Calculated properties

Li2PdIn [F-43m, cubic], in the Li2PdAl lattice; GGA-PBEsol (remark: without LO-TO splitting); top optical phonon 448 cm-1
ordered Cd0.625Hg0.375S0.875Se0.125 [R3m, rhombohedral], +3% strain applied along the [0001] axis; LDA; volume 25.0 Å³/atom
diamond-cubic germanium [Fd-3m, cubic]; GFN1-xTB (tight binding) (remark: without LO-TO splitting); top optical phonon 228 cm-1; vs measured: highest zone-centre phonon 300.5 cm⁻¹ (diamond cubic, 300 K, micro-Raman spectroscopy)
Ni2Cu2N [P4/mmm], +1.6% uniaxial strain along [110], other dimensions held; GGA-PBE (remark: doubtful); density of states within about 0.2 eV of the Fermi level 0.635 states/eV per atom; spin polarisation near the Fermi level -40.77 %
Rb2TeCl3Br3 [R3m], +4.5% uniaxial strain along [11-20]; GGA-PBE; hole mass (harmonic mean over directions) 1.679 m_e
Al2Mo [Fm-3m, cubic], in the Al2Cu lattice; GGA-PBEsol; mean distance to the nearest neighbour 2.485 Å; mean distance from the Mo site to its 8 nearest neighbours 2.485 Å
bismuth scandium oxide [Pnma, orthorhombic], +1.5% strain applied along the [100] axis; WC; calculated band gap 2.79 eV
GeTi3C3Sn [Pm, monoclinic]; GGA-PBE (remark: doubtful); density of states within about 0.2 eV of the Fermi level 0.210 states/eV per atom
cadmium hafnate [R3c, rhombohedral], in the ZnHfO3 lattice; GGA-PBEsol; static permittivity 18.7
ordered GaP0.5Sb0.5 [P-4m2, tetragonal], (001) in-plane biaxial strain of -2.4%; GGA-PBE; lattice constant a 4.039 Å; lattice constant c 5.991 Å; density 4.965 g/cm³; mean distance to the nearest neighbour 2.470 Å; shortest distance from Sb to its first shell of neighbours 2.612 Å; longest distance from Sb to its first shell of neighbours 2.612 Å
Sb4S3Te3 [C2/m], +1% biaxial strain in the (001) plane; LDA; calculated band gap 0.00 eV
Sr2TiSnO6 [P4/mmm, tetragonal]; LDA (remark: doubtful: it includes the strain energy of another functional's geometry); energy of formation -3.02 eV/atom
Mn3CuAs2 [P4mm, tetragonal], +2.4% strain applied along the [110] axis; GGA-PBEsol; lattice constant a 3.693 Å; lattice constant c 5.913 Å; density 7.794 g/cm³; mean distance to the nearest neighbour 2.410 Å; shortest distance from As to its first shell of neighbours 2.398 Å; longest distance from As to its first shell of neighbours 2.679 Å
ordered Sc0.5Al0.25In0.25N [Cmmm, orthorhombic]; GGA-PBEsol; density 5.501 g/cm³; mean distance to the nearest neighbour 2.165 Å
InOH [Fddd, orthorhombic]; GGA-PBE; hole mass (harmonic mean over directions) 0.667 m_e
HfPtSi [F-43m, cubic]; GGA-PBEsol; hole mass (harmonic mean over directions) 0.437 m_e; shear modulus (Hill average) 71.40 GPa; Young's modulus (Hill average) 188.8 GPa; elastic constant C11 248.4 GPa; elastic constant C12 141.5 GPa
ordered Ta0.5Nb0.5Ge [R-3m, rhombohedral]; MACE-MPA-0 (machine-learned potential) (remark: without LO-TO splitting); top optical phonon 220 cm-1
TiNbO4 [I-4m2, tetragonal]; RPBE (remark: doubtful: it includes the strain energy of another functional's geometry); energy of formation -2.60 eV/atom
ordered Mg0.25Cd0.25Zn0.5S [P3m1, trigonal], (0001) in-plane biaxial strain of +1.5%; GGA-PBEsol; hole mass (harmonic mean over directions) 0.500 m_e; energy relative to the unstrained cell 3.331 meV/atom; mean in-plane stress, positive in tension 1.657 GPa
ordered Sn0.4375Si0.5625 [P3m1, trigonal]; GGA-PBEsol; density of states within about 0.4 eV of the Fermi level 0.281 states/eV per atom
FePd2PtNi4 [P4mm, tetragonal], +1.5% strain applied along the [001] axis; MACE-MPA-0 (machine-learned potential); volume 13.0 Å³/atom
AuSn2 [Fm-3m, cubic], in the AuGa2 lattice; rSCAN (remark: doubtful); mean Fermi velocity 10.48 10⁵ m/s
BaSrNiAsO6 [F-43m, cubic]; r²SCAN; calculated band gap 0.00 eV
hexagonal trilithium antimonide [P63/mmc, hexagonal]; GGA-PBE; bulk modulus 29 GPa